Calculated properties

In the lab, Zr (P63/mmc) shows a volume of 23.28 Å³/atom (diffraction).
Task: estimate the DFT-r2SCAN result for α-Zr (P63/mmc).
Answer: V/N 23.5 Å3/atom

Q: What does PW91 give for IrCo3 (Pm-3m, #221) (lattice parameters set to TiCo3 values)?
A: The total magnetic moment per atom is 0.95 μ_B/atom.

Task: estimate the DFT-PBEsol result for ordered Ca0.5Ba0.5O2 (P21/c, #14).
Answer: theoretical density 4.527 g/cm^3, mean nearest-neighbor separation 1.797 Å, a 5.617 Å, unit-cell edge length b 5.197 Å, c-axis lattice parameter 6.071 Å and β angle of the conventional unit cell 92.20 degrees

Q: What does DFT-r2SCAN give for wurtzite Si0.5Ge0.5?
A: The V/N is 21.3 Å3/atom.

Task: estimate the PET-OMAD-S (machine-learned potential) result for zinc blende germanium carbide (remark: without LO-TO splitting).
Answer: maximum zone-center phonon frequency (no LO-TO splitting) 656 cm-1

Q: What does DFT (LDA) give for orthorhombic molybdenum hemicarbide (P = 7.5 GPa)?
A: The lowest optical phonon frequency at Γ (imaginary shown as negative) is 151.1 cm-1.

Q: What does HSE06@PBE give for Li6NBr3 (I4/m, #87) (-1.5% strain applied along the [100] axis)?
A: The computed band gap is 3.37 eV.

In the lab, unstrained BaTiO3 (Pm-3m) shows a band gap of 3.41 eV (thermal gap from high-temperature equilibrium conductivity (above 600 C), conductivity minimum vs PO2).
Task: estimate the DFT-PBEsol result for cubic perovskite barium titanium oxide (-1.6% strain applied along the [110] axis).
Answer: computed band gap 1.66 eV

In the lab, Cr3Si (Pm-3n) shows a = 4.556 Å (A15) and a density of 6.45 g/cm³ (cubic, theoretical density).
Q: What does DFT-PBE give for Cr3Si (Pm-3n)?
A: The a is 4.516 Å, the theoretical density is 6.638 g/cm^3, the mean nearest-neighbor separation is 2.325 Å, the minimum first-shell distance around Cr is 2.258 Å and the maximum first-shell bond length around chromium is 2.765 Å.

Q: What does DFT-PBEsol give for tetragonal perovskite monostrontium ruthenate (I4/mcm, #140)?
A: The formation energy from the elements is -1.89 eV/atom.

Task: estimate the DFT-PBEsol result for NaO (P-62m).
Answer: computed direct band gap 2.273 eV

Q: What does DFT-PBEsol give for ordered NiGe0.5Si0.5 (Pmm2, #25) (+1.6% strain applied along the [001] axis)?
A: The average DOS within approximately ±0.2 eV of the Fermi level is 0.317 states/eV per atom, the Fermi-surface average of vF is 5.956 10⁵ m/s and the σ_uniaxial (tensile > 0) is 4.266 GPa.

Q: What does DFT-PBEsol give for IrPtNi2Si4 (Pm, #6) ((100) in-plane biaxial strain of -1.2%)?
A: The maximum first-shell bond length around nickel is 2.796 Å and the out-of-plane strain normal to (100) is 1.115 %.

Q: What does DFT-PBEsol give for InB4N5 (R3m, #160)?
A: The V/N is 7.5 Å3/atom.

Q: What does PBE+rVV10L give for SnMoSe2Te2 (P-6m2, #187)?
A: The average DOS within approximately ±0.2 eV of the Fermi level is 0.311 states/eV per atom.

Q: What does PET-MAD-S 1.6 (machine-learned potential) give for InGaPAs (R3m, #160) ((0001) in-plane biaxial strain of +0.75%) (remark: without LO-TO splitting)?
A: The maximum zone-center phonon frequency (no LO-TO splitting) is 318 cm-1.

Task: estimate the PET-OMAD-S (machine-learned potential) result for NbSiC2 (P63mc) (at 5 GPa).
Answer: lowest optical phonon frequency at Γ (imaginary shown as negative) 77.21 cm-1

Task: estimate the DFT-PBEsol result for SnMg3Hf4O12 (Im-3).
Answer: effective mass of electrons 1.00 m_0

Q: What does DFT-r2SCAN give for CoNi3Si8 (P4/mmm, #123)?
A: The V/N is 12.8 Å3/atom.

Task: estimate the MACE-MPA-0 (machine-learned potential) result for Cd3Ga2SnO8 (Cm, #8) ((100) in-plane biaxial strain of -1%).
Answer: strain energy per atom 1.610 meV per atom and mean in-plane stress (negative in compression) -1.965 GPa

Task: estimate the rVV10 result for TlInAsBr (Fmmm) (-1% biaxial strain in the (100) plane).
Answer: N(EF) 0.258 states/eV per atom

Task: estimate the MS2 result for CePdGa6 (P4/mmm) (remark: doubtful).
Answer: average DOS within approximately ±0.2 eV of the Fermi level 0.792 states/eV per atom and spin polarisation of the electronic states near the Fermi level 58.85 %

Task: estimate the r2SCAN+rVV10 result for ZrWSi2 (Pmmm, #47) (P = 6 GPa).
Answer: average DOS within approximately ±0.2 eV of the Fermi level 0.508 states/eV per atom and Fermi-surface average of vF 5.842 10⁵ m/s

Task: estimate the DFT-PBE result for magnesium tin nitride (P3m1, #156).
Answer: a 3.453 Å, c-axis lattice parameter 5.596 Å, theoretical density 4.916 g/cm^3, mean nearest-neighbor separation 2.065 Å, minimum first-shell distance around Sn 2.012 Å and maximum first-shell bond length around tin 2.159 Å

Task: estimate the DFT-PBEsol result for sulvanite Cu3NbSe4 (P-43m) (remark: without LO-TO splitting).
Answer: maximum zone-center phonon frequency (no LO-TO splitting) 316 cm-1

Q: What does PET-OMat-S (machine-learned potential) give for MnFeNi2 (Cmmm, #65) ((100) in-plane biaxial strain of -1.2%)?
A: The strain energy per atom is 2.764 meV per atom and the mean in-plane stress (negative in compression) is -3.277 GPa.

Q: What does DFT-PBEsol give for PrZnPO (R-3m) (on the lattice of GdZnPO)?
A: The average DOS within approximately ±0.2 eV of the Fermi level is 1.620 states/eV per atom, the spin polarisation of the electronic states near the Fermi level is 100 % and the largest atomic spin magnetic moment is 1.845 Bohr magnetons.

Q: What does DFT-PBE give for Fe3Co2Ni (Cmmm, #65) ((010) in-plane biaxial strain of +0.75%)?
A: The V/N is 11.6 Å3/atom.

Q: What does DFT-PBEsol give for SiC (P63/mmc)?
A: The average DOS within approximately ±0.2 eV of the Fermi level is 0.117 states/eV per atom and the relative energy vs. the P3m1 polymorph is 707.9 meV per atom.

Task: estimate the MACE-MPA-0 (machine-learned potential) result for Ca2LaTaO6 (I4/m, #87).
Answer: lowest optical phonon frequency at Γ (imaginary shown as negative) -191.7 cm-1

Q: What does DFT-PBE give for ordered Ga0.875Al0.125As (Cm, #8) ((100) biaxial strain, ε∥ = +2%, ε⊥ = 0)?
A: The mean nearest-neighbor separation is 2.513 Å, the minimum first-shell distance around Ga is 2.513 Å and the maximum first-shell bond length around gallium is 2.538 Å.

Experiment gives IrSb3 (Im-3) a bulk modulus of 105 GPa (skutterudite).
Q: What does PET-OMat-S (machine-learned potential) give for IrSb3 (Im-3)?
A: The bulk modulus B0 is 98 GPa.